ZrSe3 (space group P21/m), -2% uniaxial strain along [010]; HSE06+D3(BJ); calculated VBM–CBM gap: 0.46 eV; vs experiment: unstrained ZrSe3 (ZrSe3 type, P21/m): optical gap 1.2 eV (optical absorption)
Ti4Al3 (space group P6/mmm), +4.5% shear strain between [1-100] and [0001]; HSE06; DOS near EF (about ±0.2 eV): 0.397 states/eV per atom; strain energy per atom: 10.50 meV atom⁻¹; stress in shear: 4.607 GPa
NaBaAgSnSe₄ (space group No. 82); HSE06; electron effective mass: 0.24 m_0
Ga₂SeS (space group No. 160), (0001) biaxial strain, ε = -1%; r2SCAN+D3(BJ); lattice parameter a: 3.629 Å; unit-cell parameter c: 23.77 Å; ρ: 4.603 g/cc; average nearest-neighbor distance ⟨dNN⟩: 2.382 Å; shortest Se–neighbor distance in the first coordination shell: 2.420 Å; first-shell Se bond distance (max.): 2.420 Å
Sb₂Al₂N₃P (space group No. 156); PBEsol; lowest ω_opt(Γ) (< 0 if imaginary): -67.89 1/cm
PbMgSSe (space group No. 115); r2SCAN; hole effective mass (harmonic mean over directions): 0.527 m_0
La₂FeZnO₆ (space group No. 148), at p = 10 GPa; HSE06; volume: 11.0 Å³/atom
InGaBP₃ (space group No. 156), (0001) biaxial strain, ε = -0.5%; r2SCAN; strain energy per atom: 0.593 meV atom⁻¹; average of the two in-plane principal stresses (tension taken as positive): -0.918 GPa
Ga₂At₃ (space group No. 141), (110) biaxial strain, ε = -0.75%; r2SCAN; lattice parameter a: 6.689 Å; unit-cell parameter c: 16.80 Å; ρ: 6.802 g/cc; average nearest-neighbor distance ⟨dNN⟩: 3.351 Å; shortest At–neighbor distance in the first coordination shell: 3.336 Å; first-shell At bond distance (max.): 3.436 Å
thallium indium sulfide-II; r2SCAN; volume: 24.3 Å³/atom; vs experiment: volume 23.39 Å³/atom (diffraction)
Rb₂ScGaBr₆ (space group No. 148); vdW-DF3-opt1 (remark: without LO-TO splitting); highest optical phonon frequency at Γ: 230 1/cm
K2Ca2I5Br (space group P1); HSE06; E_f: -1.86 eV/atom
Zn2AsN3 (space group Cmc21); PET-OMAD-S (machine-learned potential); E_f: -0.04 eV/atom
Zn₂BiS (space group No. 166); r2SCAN; DOS near EF (about ±0.2 eV): 0.236 states/eV per atom; Fermi-surface average of vF: 8.993 10⁵ m/s
cubic perovskite strontium ferrate(IV) (space group No. 221); MS-PBEl; volume: 11.5 Å³/atom
Zn2HfO4 (space group Cmmm); PBEsol; Debye temperature derived from elastic moduli: 393.3 K
MgCd₂ZnS₄ (space group No. 111); r2SCAN; electron effective mass: 0.20 m_0
CdZn₄Te₅ (space group No. 156); r2SCAN (remark: without LO-TO splitting); highest optical phonon frequency at Γ: 200 1/cm
B8 magnesium telluride, shear strain of +3% between the [11̄00] and [112̄0] directions; PBEsol; strain energy per atom: 1.592 meV atom⁻¹; stress in shear: 0.659 GPa
MgGaAlSeS₂Te (space group No. 1), (001) biaxial strain, ε = -1.6%; r2SCAN+SOC; strain energy per atom: 1.961 meV atom⁻¹; average of the two in-plane principal stresses (tension taken as positive): -0.785 GPa
AgBrCl (space group No. 11); vdW-DF-C09; lowest ω_opt(Γ) (< 0 if imaginary): 32.72 1/cm
Cd₂ZnS₂Te (space group No. 119); r2SCAN (remark: without LO-TO splitting); highest optical phonon frequency at Γ: 280 1/cm
Ag2HfSeTe2 (space group Cmc21); PET-OMat-S (machine-learned potential) (remark: without LO-TO splitting); highest optical phonon frequency at Γ: 214 1/cm
K₃HF₂ (space group No. 164); r2SCAN; electron effective mass: 0.56 m_0